Calculated properties

wurtzite Si<sub>0.5</sub>Ge<sub>0.5</sub> (P6<sub>3</sub>mc) was studied in MACE-MPA-0 (machine-learned potential), where its formation energy equals 0.0 eV per atom.
antifluorite Rb2Se (Fm-3m) (+2.4% biaxial strain in the (001) plane, other dimensions held) was studied in r²SCAN, where its computed smallest direct gap equals 2.356 eV.
MgCd<sub>2</sub>Te<sub>3</sub> (P3m1) was studied in HSE06@PBE, where its computed smallest direct gap equals 1.865 eV.
Within PET-OMAD-S (machine-learned potential), CuAg<sub>3</sub>Br<sub>4</sub> (Pm-3m) is found to have a formation energy of -0.3 eV per atom.
cubic AlAs was studied in r²SCAN, where its electron effective mass equals 0.31 electron masses. In experiments on it, the electron mass is 0.71 m_e (low temperature).
Within GGA-PBEsol, NiAgIr<sub>2</sub> (P4/mmm) (fixed NiAgCu<sub>2</sub> cell) is found to have a mean distance to the nearest neighbour of 2.583 Å and a mean distance from the Ir site to its 12 nearest neighbours of 2.598 Å.
Within RPBE, BeZnS<sub>2</sub> (P-4m2) is found to have an electron effective mass of 0.30 electron masses.
Within PET-MAD-S 1.6 (machine-learned potential), HfSiC<sub>2</sub> (P-4m2) is found to have a lowest optical phonon at the zone centre (negative if imaginary) of 247.5 cm⁻¹.
Within r²SCAN, ordered Zr<sub>0.5</sub>Hf<sub>0.5</sub>N (P-6m2) is found to have a volume of 12 Å³ per atom.
Within GGA-PBEsol, SrZn<sub>2</sub>Sb<sub>2</sub> (P-3m1) (remark: doubtful: the cell is unstable against strain in DFT) is found to have an elastic constant C11 of 89.57 GPa, an elastic constant C12 of 33.56 GPa, an elastic constant C13 of 28.27 GPa, an elastic constant C33 of 73.72 GPa and an elastic constant C44 of -17.63 GPa.
Within GGA-PBEsol, VTaCP (P-6m2) is found to have a density of 7.538 g/cm³, a mean distance to the nearest neighbour of 2.203 Å, a lattice constant a of 3.984 Å, a lattice constant c of 4.406 Å and a mean distance from the P site to its 5 nearest neighbours of 2.261 Å.
Within GGA-PBEsol, tetragonal PbTiO3 (P4mm) is found to have a volume of 13 Å³ per atom. Experimentally, PbTiO3 (P4mm) has a volume of 12.67 Å³/atom (158 K, diffraction).